Calculated properties

trigonal Te in P3121, at 4.5 GPa; vdW-DF-C09 (remark: without LO-TO splitting); highest phonon wavenumber at q = 0 (without LO–TO splitting): 139 cm⁻¹; vs lab value: Te (trigonal, P3121) at ambient pressure: highest zone-centre phonon 140 cm⁻¹ (300 K, Raman scattering)
1T-niobium diselenide, (0001)-plane biaxial strain: -1.5%, cell clamped out of plane; PBE+D3(BJ) (remark: without LO-TO splitting); highest phonon wavenumber at q = 0 (without LO–TO splitting): 318 cm⁻¹
NbGa3 in I4/mmm, at 10 GPa; MACE-MPA-0 (machine-learned potential) (remark: without LO-TO splitting); highest phonon wavenumber at q = 0 (without LO–TO splitting): 279 cm⁻¹
ScLuO3 in P3m1; DFT-PBEsol (remark: without LO-TO splitting); highest phonon wavenumber at q = 0 (without LO–TO splitting): 550 cm⁻¹
Cs3Ag3Bi2 in P-6m2; PET-OMAD-S (machine-learned potential) (remark: without LO-TO splitting); highest phonon wavenumber at q = 0 (without LO–TO splitting): 138 cm⁻¹
Ga4TeSeS2 in P3m1, (0001)-plane biaxial strain: -3%, cell clamped out of plane; PBE+D3(BJ) (remark: without LO-TO splitting); highest phonon wavenumber at q = 0 (without LO–TO splitting): 351 cm⁻¹
GeSi11 in C2; GFN1-xTB (tight binding) (remark: without LO-TO splitting); highest phonon wavenumber at q = 0 (without LO–TO splitting): 441 cm⁻¹
Mg3ZnSn2O8 in R-3m; MACE-MPA-0 (machine-learned potential) (remark: without LO-TO splitting); highest phonon wavenumber at q = 0 (without LO–TO splitting): 662 cm⁻¹
SnPbS2 in P4/mmm, [110], [001] shear strain component = +1.5%; MACE-MPA-0 (machine-learned potential) (remark: without LO-TO splitting); highest phonon wavenumber at q = 0 (without LO–TO splitting): 126 cm⁻¹
InGaAl2O6 in Cm; SevenNet-l3i5 (machine-learned potential) (remark: without LO-TO splitting); highest phonon wavenumber at q = 0 (without LO–TO splitting): 763 cm⁻¹
InTe in R3m, on the lattice of InSe; DFT (LDA) (remark: without LO-TO splitting); highest phonon wavenumber at q = 0 (without LO–TO splitting): 253 cm⁻¹
Ga4PAs3 in P-4m2, on the lattice of Al4PAs3; DFT-PBEsol (remark: without LO-TO splitting); highest phonon wavenumber at q = 0 (without LO–TO splitting): 343 cm⁻¹
silver selenide (Ag2Se) in Fm-3m, (001)-plane biaxial strain: +2.4%; DFT-PBE (remark: without LO-TO splitting); highest phonon wavenumber at q = 0 (without LO–TO splitting): 82 cm⁻¹
HgTe in P3221, +2% biaxial strain in the (0001) plane, other dimensions held; DFT-r2SCAN (remark: without LO-TO splitting); highest phonon wavenumber at q = 0 (without LO–TO splitting): 181 cm⁻¹; vs lab value: HgTe (zinc blende, F-43m): highest zone-centre phonon 116 cm⁻¹ (film, 1.5 K, resonant Raman scattering)
C3Si in P-4m2, (001)-plane biaxial strain: -2%; DFT-PBEsol (remark: without LO-TO splitting); highest phonon wavenumber at q = 0 (without LO–TO splitting): 1080 cm⁻¹
hexagonal-diamond germanium in P63/mmc, (0001)-plane biaxial strain: -2.4%; DFT-PBE (remark: without LO-TO splitting); highest phonon wavenumber at q = 0 (without LO–TO splitting): 292 cm⁻¹; vs lab value: unstrained Ge (4-layer polytype, P63/mmc): highest zone-centre phonon 299 cm⁻¹ (powder, Raman)
zirconium diselenide (ZrSe2), two-dimensional crystal, uniaxial Δa/a_0 = -2.4%, with a the shortest lattice vector; DFT-PBEsol (remark: without LO-TO splitting); highest phonon wavenumber at q = 0 (without LO–TO splitting): 263 cm⁻¹
nickel monoaluminide (NiAl) in P-6m2; DFT-PBEsol (remark: without LO-TO splitting); highest phonon wavenumber at q = 0 (without LO–TO splitting): 373 cm⁻¹
InGa2AlP4 in Amm2, (100)-plane biaxial strain: -2%; DFT-PBEsol (remark: without LO-TO splitting); highest phonon wavenumber at q = 0 (without LO–TO splitting): 431 cm⁻¹
GeZnSSe in Pmm2; PET-MAD-S 1.6 (machine-learned potential) (remark: without LO-TO splitting); highest phonon wavenumber at q = 0 (without LO–TO splitting): 304 cm⁻¹
zinc oxide (ZnO) in P42/mnm, at 4.5 GPa; SevenNet-l3i5 (machine-learned potential) (remark: without LO-TO splitting); highest phonon wavenumber at q = 0 (without LO–TO splitting): 564 cm⁻¹; vs lab value: ZnO (P63mc): highest zone-centre phonon 552 cm⁻¹ (the silent B1 mode, at 10 K, by inelastic neutron scattering, on a single crystal)
B4N3P in Imm2; GFN1-xTB (tight binding) (remark: without LO-TO splitting); highest phonon wavenumber at q = 0 (without LO–TO splitting): 1515 cm⁻¹
Hg2SbI in P3m1; SevenNet-0 (machine-learned potential) (remark: without LO-TO splitting); highest phonon wavenumber at q = 0 (without LO–TO splitting): 90 cm⁻¹
LiSbSe2 in Cm; PET-MAD-S 1.6 (machine-learned potential) (remark: without LO-TO splitting); highest phonon wavenumber at q = 0 (without LO–TO splitting): 242 cm⁻¹
GaAs in P63mc, on the lattice of InAs; revPBE (remark: without LO-TO splitting); highest phonon wavenumber at q = 0 (without LO–TO splitting): 190 cm⁻¹; vs lab value: unstrained GaAs (F-43m): highest zone-centre phonon 268.2 cm⁻¹ (far-infrared ellipsometry)
gallium antimonide (GaSb) in F-43m, with the lattice vectors of InSb; DFT-PBEsol (remark: without LO-TO splitting); highest phonon wavenumber at q = 0 (without LO–TO splitting): 173 cm⁻¹; vs lab value: unstrained GaSb (zinc blende, F-43m): highest zone-centre phonon 225.6 cm⁻¹ (Raman scattering)
HgZnSe2 in R3m, (0001)-plane biaxial strain: +2%; optB86b-vdW (remark: without LO-TO splitting); highest phonon wavenumber at q = 0 (without LO–TO splitting): 200 cm⁻¹
NaCl-type lanthanum arsenide, ε_[111] = -0.5%, uniaxial; PET-OMAD-S (machine-learned potential) (remark: without LO-TO splitting); highest phonon wavenumber at q = 0 (without LO–TO splitting): 112 cm⁻¹
InGaNAs in P3m1; PET-MAD-S 1.6+D3(BJ) (machine-learned potential) (remark: without LO-TO splitting); highest phonon wavenumber at q = 0 (without LO–TO splitting): 646 cm⁻¹
rock-salt titanium nitride, ε_[110] = +1%, uniaxial; PET-OMAD-S (machine-learned potential) (remark: without LO-TO splitting); highest phonon wavenumber at q = 0 (without LO–TO splitting): 539 cm⁻¹
rock-salt lithium chloride; PET-MAD-S 1.6 (machine-learned potential) (remark: without LO-TO splitting); highest phonon wavenumber at q = 0 (without LO–TO splitting): 189 cm⁻¹; vs lab value: LiCl (Fm-3m): highest zone-centre phonon 201 cm⁻¹ (film, far-infrared transmission)
molybdenum ditelluride (MoTe2), two-dimensional crystal, under an in-plane biaxial strain of -2.4%; PET-OMat-S (machine-learned potential) (remark: without LO-TO splitting); highest phonon wavenumber at q = 0 (without LO–TO splitting): 292 cm⁻¹